Computed values

| Formula | Symmetry | Case | measured | Method | Remark | Result |
|---|---|---|---|---|---|---|
| WSeS | P-3m1 | - | - | r2SCAN+D3(BJ) | - | volumetric mass density 8.498 g cm⁻³; average nearest-neighbor distance 2.468 Å; unit cell dimension a 3.231 Å; cell length c 25.49 Å; mean distance d_avg of the 6 nearest atoms from the W site 2.469 Å |
| ordered Sn0.75Ge0.25Te2 | P2/m | - | - | rev-vdW-DF2 | - | volumetric mass density 6.603 g cm⁻³; average nearest-neighbor distance 3.015 Å; unit cell dimension a 7.449 Å; b-axis lattice constant 4.328 Å; cell length c 11.31 Å; β angle of the conventional unit cell 90.34 deg |
| Cd6S2Se3Te | P3m1 | - | - | r2SCAN meta-GGA | - | volumetric mass density 5.317 g cm⁻³; average nearest-neighbor distance 2.619 Å; unit cell dimension a 4.330 Å; cell length c 21.22 Å; mean distance d_avg of the 4 nearest atoms from the Cd site 2.655 Å |
| Pb2SbAuTe5 | P3m1 | - | - | DFT (PBEsol) | - | volumetric mass density 8.514 g cm⁻³; average nearest-neighbor distance 3.025 Å; unit cell dimension a 4.303 Å; cell length c 16.68 Å; mean distance d_avg of the 6 nearest atoms from the Pb site 3.181 Å |
| Y2S2Te | I4_1md | - | - | DFT (PBE) | - | volumetric mass density 3.120 g cm⁻³; average nearest-neighbor distance 2.689 Å; unit cell dimension a 7.852 Å; cell length c 12.76 Å; mean distance d_avg of the 4 nearest atoms from the Y site 2.704 Å |
| NbNiCu2 | F-43m | - | - | DFT (PBE) | - | volumetric mass density 8.769 g cm⁻³; average nearest-neighbor distance 2.578 Å; unit cell dimension a 5.954 Å; mean distance d_avg of the 12 nearest atoms from the Cu site 2.711 Å |
| ordered HfS0.5SeTe0.5 | P3m1 | P3m1 ordering, 10% unlike pairs | - | PBE+D3(BJ) | - | volumetric mass density 7.590 g cm⁻³; average nearest-neighbor distance 2.655 Å; unit cell dimension a 3.718 Å; cell length c 24.66 Å |
| WSnTe4 | Pmn2_1 | - | - | rev-vdW-DF2 | - | volumetric mass density 7.626 g cm⁻³; average nearest-neighbor distance 2.758 Å; unit cell dimension a 3.691 Å; b-axis lattice constant 7.603 Å; cell length c 12.62 Å; mean first-shell distance at the Te site 2.859 Å |
| RuCo2Pd | P4/mmm | - | - | DFT (PBEsol) | doubtful | volumetric mass density 10.90 g cm⁻³; average nearest-neighbor distance 2.502 Å; unit cell dimension a 3.024 Å; cell length c 5.421 Å; mean distance d_avg of the 14 nearest atoms from the Co site 2.699 Å |
| beta-quartz GeO2 | P6222 | - | GeO2 (rutile, P42/mnm): density = 6.26 g/cm³ (X-ray) | DFT (PBE) | - | volumetric mass density 3.476 g cm⁻³; average nearest-neighbor distance 1.743 Å; unit cell dimension a 5.407 Å; cell length c 5.922 Å; mean distance d_avg of the 4 nearest atoms from the Ge site 1.743 Å |
| Sn2BiTaO6 | Pmm2 | - | - | rev-vdW-DF2 | - | volumetric mass density 7.248 g cm⁻³; average nearest-neighbor distance 2.071 Å; unit cell dimension a 3.887 Å; b-axis lattice constant 7.977 Å; cell length c 5.344 Å; mean distance d_avg of the 6 nearest atoms from the Sn site 2.549 Å |
| Ge-IV | - | - | density = 5846 kg/m³ (δ, cubic, metastable, decompressed from high pressure), a = 6.932 Å | DFT (PBEsol) | - | volumetric mass density 5.778 g cm⁻³; average nearest-neighbor distance 2.453 Å; unit cell dimension a 6.938 Å; shortest Ge–X distance (X any atom) 2.453 Å |
| TiSn3O8 | Pmmm | - | - | DFT (PBEsol) | - | volumetric mass density 7.041 g cm⁻³; average nearest-neighbor distance 2.140 Å; unit cell dimension a 3.502 Å; b-axis lattice constant 5.009 Å; cell length c 7.151 Å; mean distance d_avg of the 8 nearest atoms from the Ti site 2.124 Å |
| spinel Mn2TiO4 | Fd-3m | - | density = 4.49 g/cm³ (β, cubic spinel, X-ray density), a = 8.67 Å (spinel) | DFT (PBEsol) | not the ground state | volumetric mass density 4.669 g cm⁻³; average nearest-neighbor distance 1.940 Å; unit cell dimension a 8.577 Å; mean distance d_avg of the 6 nearest atoms from the Mn site 2.143 Å |
| tiemannite (HgSe) | - | - | density = 8.25 g/cm³ (300 K) | DFT (PBEsol) | doubtful | volumetric mass density 7.995 g cm⁻³ |
| InS | Pnnm | initial space group P21/c | density = 5.18 g/cm³, a = 4.451, b = 10.65, c = 3.946 Å (orthorhombic, single crystal, 275 K, single-crystal X-ray diffraction, on the paper's own axes) | r2SCAN meta-GGA | - | volumetric mass density 4.904 g cm⁻³; average nearest-neighbor distance 2.525 Å; b-axis lattice constant 10.65 Å; cell length c 3.961 Å; shortest In–X distance (X any atom) 2.525 Å |
| Al2GaN2As | P3m1 | - | - | DFT (PBEsol) | - | volumetric mass density 4.577 g cm⁻³; average nearest-neighbor distance 2.013 Å; unit cell dimension a 3.279 Å; cell length c 8.830 Å; mean distance d_avg of the 4 nearest atoms from the N site 1.958 Å |
| Au3Zn3SnGe | Pm | - | - | DFT (PBEsol) | - | volumetric mass density 11.50 g cm⁻³; average nearest-neighbor distance 2.638 Å; unit cell dimension a 5.305 Å; b-axis lattice constant 4.288 Å; cell length c 6.506 Å; β angle of the conventional unit cell 107.3 deg |
| MgCuNF | P3m1 | - | - | DFT (PBEsol) | - | volumetric mass density 3.770 g cm⁻³; average nearest-neighbor distance 1.868 Å; unit cell dimension a 3.311 Å; cell length c 5.606 Å; mean first-shell distance at the Cu site 1.774 Å |
| SnGe6Pb | P3m1 | - | - | r2SCAN meta-GGA | - | volumetric mass density 6.021 g cm⁻³; average nearest-neighbor distance 2.543 Å; unit cell dimension a 4.126 Å; cell length c 14.24 Å; mean distance d_avg of the 4 nearest atoms from the Pb site 2.813 Å |
| VSiCSn | P3m1 | - | - | DFT (PBEsol) | - | volumetric mass density 5.043 g cm⁻³; average nearest-neighbor distance 2.070 Å; unit cell dimension a 3.324 Å; cell length c 7.217 Å; mean distance d_avg of the 4 nearest atoms from the V site 2.597 Å |
| PdIn2Sn2 | I4mm | - | - | DFT (PBEsol) | - | volumetric mass density 8.391 g cm⁻³; average nearest-neighbor distance 3.017 Å; unit cell dimension a 3.272 Å; cell length c 21.20 Å; mean distance d_avg of the 14 nearest atoms from the Pd site 3.144 Å |
| B1 ZrN | - | [001] axis strained uniaxially by -0.75% | unstrained ZrN (cubic, Fm-3m): density = 7.09 g/cm³ (298 K) | DFT (PBEsol) | - | volumetric mass density 7.434 g cm⁻³; average nearest-neighbor distance 2.260 Å; shortest N–neighbor distance in the first coordination shell 2.260 Å; maximum distance from N to its first-shell neighbors 2.280 Å; average Poisson strain 0.132 % |
| HfVO4 | I-4m2 | - | - | DFT (PBE) | - | volumetric mass density 6.451 g cm⁻³; average nearest-neighbor distance 1.969 Å; unit cell dimension a 3.874 Å; cell length c 10.06 Å; mean distance d_avg of the 6 nearest atoms from the Hf site 2.069 Å |